DFT-r2SCAN predicts that AuBr2ClRb4 in P2/m, No. 10 has a cell volume per atom of 40 Å^3/atom.
vdW-DF-C09 gives Sr2CuSO2 in Immm a cell volume per atom of 18 Å^3/atom.
DFT-PBEsol predicts that In2LuOSc2Y in Cmcm, No. 63 (remark: doubtful: it relaxed to a cell whose proportions differ from the given one's by over 8%) has a cell volume per atom of 21 Å^3/atom.
DFT-r2SCAN predicts that AsCZr3 in Cmcm, No. 63 has a cell volume per atom of 17 Å^3/atom.
DFT-r2SCAN predicts that BrF6K in R-3m, No. 166 has a cell volume per atom of 15 Å^3/atom.
r²SCAN+D3(BJ) gives Se5Sn in C2/m, No. 12 a cell volume per atom of 25 Å^3/atom.
DFT-r2SCAN predicts that BiIn2LaO6 in Pmn21, No. 31 has a cell volume per atom of 14 Å^3/atom.
MEAM (force field) gives Pd5V4 in I4/mmm, No. 139 a cell volume per atom of 14 Å^3/atom.
rVV10 predicts that 1T-NbSe2 in P-3m1, No. 164 has a cell volume per atom of 23 Å^3/atom. Measurements on NbSe2 (P-6m2) find a volume of 21.56 Å³/atom (diffraction).
SevenNet-l3i5 (machine-learned potential) gives BaCu2Si in C2/m, No. 12 a cell volume per atom of 22 Å^3/atom.
DFT-r2SCAN gives CO5Ti4 in C2/m, No. 12 a cell volume per atom of 11 Å^3/atom.
r²SCAN+rVV10 gives TiV3 in Cmcm, No. 63 a cell volume per atom of 14 Å^3/atom.
SevenNet-0 (machine-learned potential) predicts that Bi4Ni in P4/nbm, No. 125 has a cell volume per atom of 29 Å^3/atom.
PET-OMat-S (machine-learned potential) predicts that CdHgS2 in Pmc21 has a cell volume per atom of 27 Å^3/atom.
PET-OMAD-S (machine-learned potential) predicts that N2S2Sr5 in C2/m, No. 12 has a cell volume per atom of 24 Å^3/atom.
DFT-PBEsol gives Br3CsIn in P-1, No. 2 a cell volume per atom of 42 Å^3/atom.
HSEsol gives ordered MoAs0.5P0.5 in Pmc21, No. 26 a cell volume per atom of 15 Å^3/atom.
GFN1-xTB (tight binding) predicts that CGe4Si2Sn3 in C2, No. 5 has a cell volume per atom of 22 Å^3/atom.
DFT-PBEsol predicts that Mo6Ta in R-3, No. 148 has a cell volume per atom of 16 Å^3/atom.
DFT-PBEsol predicts that Au8Co in I4/mmm, No. 139 (remark: not the ground state) has a cell volume per atom of 16 Å^3/atom.
r²SCAN-L gives Bi4PdRh in P4/mmm, No. 123 a cell volume per atom of 26 Å^3/atom.
r²SCAN+rVV10 gives In5NiPd6 in Immm, No. 71 a cell volume per atom of 16 Å^3/atom.
MACE-MPA-0 (machine-learned potential) gives O3W in P6322, No. 182 a cell volume per atom of 12 Å^3/atom. In the lab, O3W (P21/c) shows a volume of 13.22 Å³/atom (diffraction).
PET-OMat-S (machine-learned potential) gives AgHgSCl in Pmma a cell volume per atom of 27 Å^3/atom.